Simulation summary

formula  symmetry  system  functional  remark  result  experiment
TiN on GaN with an interlayer of 13 aluminum nitride planes followed by one gallium nitride plane (strain +0%, indium in plane no. 3 of the channel)  -  -  Ours   (PBE)  planes in order from the GaN  sheet density 31.0 10¹²/cm²; mean barrier height 1.76 eV; least buckling of a nitride plane 0.57 Å; depth of the electron gas 5.76 Å; subband splitting 0.974 eV  -
Na2BaCaAs2  P4/nmm  -  HSE06  -  calculated least direct gap 0.95 eV  -
double perovskite Ca2ScNbO6  -  neutral Vac_{O} center, oxygen-rich environment  r2SCAN  -  formation energy 6.9 eV  -
Na-doped SnO (10^17 cm⁻³) grown at 450 °C with an anion share of 0  -  -  VASP (PBEsol with hybrid band edges)  -  acceptor level 0.0606 eV  -
RbBr2F  P4/nmm, No. 129  -  r2SCAN  -  net magnetic moment 0.0 μB/atom  -
NaAsSeS  Cc, No. 9  -  r2SCAN+rVV10  -  formation energy -0.7 eV/atom  -
RbAlSi  P4/nmm  (001) surface  r2SCAN  -  surface energy 0.1 J/m2  -
NaAgSc2O4  P-3m1, No. 164  -  HSE06  -  calculated least direct gap 4.48 eV; density 4.64 g/cm³  -
WC on 2.8 nm HfO2 and 0.4 nm SiO2  -  -  Tsu-Esaki tunnelling with the PBEsol/HSE06 barrier and PBEsol band mass  -  log10 of the gate leakage -5.05 A/cm²  -
Rh2TiAl  Fm-3m, No. 225  (110) slab  r2SCAN  -  surface energy 1.8 J/m2  -
Pb2CdO2I2  C2/m  -  GLLB-SC  -  calculated excess of the least direct gap over the band gap in GLLB-SC 0.35 eV  -
SiC: 4H-SiC with 3 C removed, structure a7c128  -  -  Ours   (PBEsol)  -  energy from the start -0.59 eV  -
L21 TbCu2In  -  -  r2SCAN  4f moments left out  net magnetic moment 0.0 μB/atom  -
Si: silicon with 1 B and 3 O added, and 1 Si removed, in charge state −1, structure 70e300  -  -  r2SCAN  -  energy from the start -0.49 eV  -
Pd2Pb2Ge  Cmc21  -  r2SCAN  -  volume 22 Å³/atom  -
Ba3Sc2O5I2  I4/mmm, No. 139  -  r2SCAN  -  net magnetic moment 0.0 μB/atom  -
10 µm thick 3C-C layer with a doping concentration of 2 × 10¹⁵ cm⁻³  -  -  Band-to-band tunnelling model with HSE06 gap and PBE momentum matrix elements  an upper limit  log10 of the tunnelling current at breakdown -20 A/cm²  -
tetragonal CsPb2Br5  I4/mcm  Tl on Pb's site  the study of a defect (r2SCAN+rVV10, against HSE06's band edges, with one trapped carrier's self-interaction removed)  -  defect's formation energy in mid-gap, under the growth that favours it 0.19 eV  -
CsLuO2  P21/m, No. 11  -  r2SCAN+rVV10  -  formation energy -2.9 eV/atom  -
ScAlCO  R-3m, No. 166  -  r2SCAN+rVV10  -  volume 12 Å³/atom  volume 11.55 Å³/atom (293 K, diffraction)
InAlS3  P63mc, No. 186  -  HSE06  -  calculated least direct gap 2.80 eV; density 3.43 g/cm³; energy above competing phases 46 meV/atom  -
In3Zr4N3  R-3m, No. 166  -  r2SCAN  -  density 7.52 g/cm³; cohesive energy 5.68 eV/atom; states at Fermi level 0.27 per eV per atom  -
TmNi4Au  F-43m, No. 216  -  r2SCAN  -  volume 13 Å³/atom  -
LiBiO2  P4/nmm, No. 129  -  HSE06+D3  -  net magnetic moment 0.0 μB/atom  -
CaAl2ThO6  R32, No. 155  -  r2SCAN  -  net magnetic moment 0.0 μB/atom  -
Ti5Ga2C4  R-3m, No. 166  -  r2SCAN  -  formation energy -0.8 eV/atom  -
ThTa2O4N2  C2/m  -  vdW-DF3-opt2  -  formation energy -2.7 eV/atom  -
CsCu4Se3  P4/mmm  -  PBE  -  volume 22 Å³/atom  -
HO–Si(O)–NH–Si–NH2 dimer under −1% strain  -  -  PBE  -  strain and crowding energy 0.56 eV per dimer; ionisation energy 3.50 eV  -
Si grown at 720 °C and doped with Ga to 10^17.5 cm⁻³  -  -  VASP (PBEsol with hybrid band edges)  an upper limit  log10 of the compensating charge per cm³ 12  -
ReMn5Os4  Cmmm, No. 65  -  r2SCAN  -  largest atomic moment 3.24 μB; magnetisation 1.23 T; size of the spin polarisation at Fermi level 80 %; lead of parallel spins over the best other order 30 meV per magnetic atom  -
CaPbGe2Cl14  P-31c, No. 163  (0001) slab  HSE06, with the vacuum from r2SCAN+rVV10  -  ionisation energy by HSE06 9.06 eV; electron affinity by HSE06 at the most stable face 6.00 eV  -